Computed values

crystal	space group	system	experiment	method	remark	result
NbLaO<sub>4</sub>	Cmmm	-	-	PBE	-	hole effective mass m<sub>h</sub>* harmonically averaged over directions 1.296 m_e
Cu<sub>5</sub>Pt	C2/m	-	-	vdW-DF	-	ΔE<sub>f</sub> -0.1 eV atom⁻¹
KCsTeCl<sub>6</sub>	F-43m	-	-	WC	-	m<sub>e</sub>* 0.67 m_e
GeZrTi<sub>2</sub>O<sub>8</sub>	I-4m2	-	-	PBEsol	-	V/N 12 Å^3/atom
ZnMn<sub>3</sub>O<sub>4</sub>	R-3m	-	-	PBEsol	-	ΔE<sub>f</sub> -1.2 eV atom⁻¹
Mo<sub>3</sub>WO<sub>12</sub>	Pm	-	-	LDA	-	calculated minimum direct band gap 2.212 eV
HgPbSe<sub>2</sub>	P3m1	-	-	GLLB-SC	-	calculated band-gap energy 1.0 eV
Ti<sub>2</sub>LaKO<sub>6</sub>	Pmm2	-	-	LDA	doubtful	hole effective mass m<sub>h</sub>* harmonically averaged over directions 1.348 m_e
VNb2TaO8	P2/m	-0.5% biaxial strain in the (100) plane	-	PBE	doubtful	magnetic moment per atom 0.2 μB/atom
Na<sub>3</sub>AgO<sub>2</sub>	R-3m	-	-	HSE06+D3(BJ)	-	calculated band-gap energy 2.6 eV
Cd2Zn2Se3Te	Pmm2	+2.4% shear strain between [001] and [010]	-	PBE	-	elastic strain energy 1.270 meV/atom; shear stress τ 0.607 GPa
IrSrPb<sub>2</sub>O<sub>6</sub>	Fm-3m	at 3 GPa	-	PBEsol	-	V/N 15 Å^3/atom
Ga8TeSe7	P3m1	-2.4% biaxial strain in the (0001) plane	-	PBEsol+D3	-	hole effective mass m<sub>h</sub>* harmonically averaged over directions 0.255 m_e
MoW<sub>2</sub>Nb<sub>3</sub>	P3m1	+1.6% uniaxial strain along [11-20]	-	PBE	-	calculated band-gap energy 0.0 eV
Zn<sub>2</sub>SeTe	P-6m2	-	-	MACE-MPA-0 (machine-learned potential)	-	lowest q = 0 optical phonon frequency ν<sub>opt</sub> (minus sign if imaginary) 27.10 cm-1
SnHfO<sub>4</sub>	Pmc2<sub>1</sub>	-	-	PBEsol	-	density 5.348 g/cc; average distance from each atom to its closest neighbor 1.977 angstrom; a 3.931 angstrom; mean bond length between the Sn site and its 5 nearest neighbours 2.027 angstrom
BiSbS3	Cc	-	-	PET-MAD-S 1.6 (machine-learned potential)	-	V/N 29 Å^3/atom
YTaO4	Imm2	-	YTaO4 (P2/c): volume = 12.21 Å³/atom (diffraction)	PBEsol	-	V/N 22 Å^3/atom
Zn<sub>2</sub>BaAs<sub>2</sub>	Pnma	-3% uniaxial strain along [100]	-	PET-OMAD-S+D3(BJ) (machine-learned potential)	-	elastic strain energy 3.671 meV/atom; uniaxial normal stress (compression negative) -1.778 GPa
InNbYC	P6<sub>3</sub>mc	-	-	SevenNet-0 (machine-learned potential)	-	single-crystal elastic constant C44 35.39 GPa
fluorite-type TiH<sub>2</sub>	-	-	volume = 7.25 Å³/atom (diffraction)	rev-vdW-DF2	-	V/N 7 Å^3/atom
β-GaN	-	-	GaN (P63mc): volume = 11.52 Å³/atom (diffraction)	r²SCAN+D4	-	V/N 11 Å^3/atom
In<sub>2</sub>CdO<sub>4</sub>	Imma	+1.5% biaxial strain in the (001) plane	unstrained In2CdO4 (spinel, Fd-3m): density = 6.92 g/cm³ (powder)	PBEsol	-	a 6.472 angstrom; unit-cell parameter b 6.675 angstrom; cell parameter along the c axis 9.043 angstrom; density 6.904 g/cc; average distance from each atom to its closest neighbor 2.127 angstrom; shortest Cd nearest-neighbour distance 2.288 angstrom
NiRu<sub>2</sub>	C2/m	-1% biaxial strain in the (001) plane	-	PBEsol	-	V/N 12 Å^3/atom